At the r2SCAN+rVV10 level, KGe5As5P2 (P21/c) shows a cell volume per atom of 26.1 Å³/atom.
At the r2SCAN level, ThWO4(TeO3) (P21/c) shows a cell volume per atom of 13.6 Å³/atom. Measurements on it find a volume of 13.47 Å³/atom (293 K, diffraction).
At the r2SCAN+rVV10 level, BiCuI (R-3m) shows a cell volume per atom of 31.0 Å³/atom.
At the r2SCAN+rVV10 level, HgInGaSe2 (P3m1) shows a cell volume per atom of 28.4 Å³/atom.
According to r2SCAN+rVV10, Th5SiBi3 (P63/mcm) has a cell volume per atom of 29.3 Å³/atom.
At the r2SCAN level, defect chalcopyrite CdGa2Se4 (I-4) shows a cell volume per atom of 26.1 Å³/atom. In experiments on it, the volume is 25.28 Å³/atom (diffraction).
At the PBE level, LaCeSi4 (P6/mmm) shows a cell volume per atom of 20.7 Å³/atom.
According to r2SCAN, KMnTe2 (I-4m2) has a cell volume per atom of 33.6 Å³/atom.
At the r2SCAN+rVV10 level, Sn3Se2Br2 (R-3m) shows a cell volume per atom of 29.7 Å³/atom.
According to r2SCAN, Th2PaGe2 (P4/mbm) has a cell volume per atom of 25.4 Å³/atom.
At the r2SCAN level, TmPt4Al (P4/mmm) (no spin) shows a cell volume per atom of 15.9 Å³/atom.
At the r2SCAN level, RbCu4TeS2 (P4/mmm) shows a cell volume per atom of 19.5 Å³/atom.
According to r2SCAN, RbTlO2 (R-3m) has a cell volume per atom of 16.9 Å³/atom.
According to HSE06+D3, Cu3Sn4Te2I7 (P3m1) has a cell volume per atom of 32.1 Å³/atom.
At the r2SCAN level, NaMgSb (F-43m) shows a cell volume per atom of 27.8 Å³/atom. Experiment gives NaMgSb (P4/nmm) a volume of 27.57 Å³/atom (diffraction).
At the optB86b-vdW level, C2Cl6 (R-3) shows a cell volume per atom of 21.9 Å³/atom. Measurements on C2Cl6 (Pnma) find a volume of 21.99 Å³/atom (10 K, diffraction).
At the r2SCAN level, In5Sn3 (Cmcm) shows a cell volume per atom of 30.1 Å³/atom.
At the r2SCAN level, BaCaZr2O6 (Pmn21) shows a cell volume per atom of 13.9 Å³/atom.
According to r2SCAN+rVV10, CsRbI3 (Cmmm) has a cell volume per atom of 53.3 Å³/atom.
According to r2SCAN, CaRh2O4 (Pmmn) has a cell volume per atom of 12.4 Å³/atom. In experiments on CaRh2O4 (Pnma), the volume is 10.48 Å³/atom (diffraction).
At the r2SCAN+rVV10 level, Ba2Al2GeSi (P-6m2) shows a cell volume per atom of 27.8 Å³/atom.
At the r2SCAN level, MgGe2As2 (I41/amd) shows a cell volume per atom of 24.5 Å³/atom.
According to r2SCAN, KZnScTe3 (Cmcm) has a cell volume per atom of 31.4 Å³/atom.
According to r2SCAN, LiBeBO3 (Cc) has a cell volume per atom of 7.9 Å³/atom. Measurements on LiBeBO3 (P-1) find a volume of 8.54 Å³/atom (293 K, diffraction).
According to r2SCAN+rVV10, KScBrCl2 (Cmcm) has a cell volume per atom of 27.0 Å³/atom.
According to r2SCAN, SrNiBN (P4/nmm) has a cell volume per atom of 13.2 Å³/atom.
At the r2SCAN level, PaUCo2 (Pmma) shows a cell volume per atom of 18.0 Å³/atom.
At the r2SCAN level, LaOsGe3 (I4mm) shows a cell volume per atom of 20.2 Å³/atom.
At the r2SCAN level, Sc3Rh4In (Im-3m) shows a cell volume per atom of 16.4 Å³/atom.
At the r2SCAN+rVV10 level, CrSeI (F-43m) shows a cell volume per atom of 26.9 Å³/atom.
At the r2SCAN level, La3YI2O12Cl2 (P1) shows a cell volume per atom of 15.9 Å³/atom.
According to r2SCAN, LiAlF4 (C2221) has a cell volume per atom of 10.8 Å³/atom.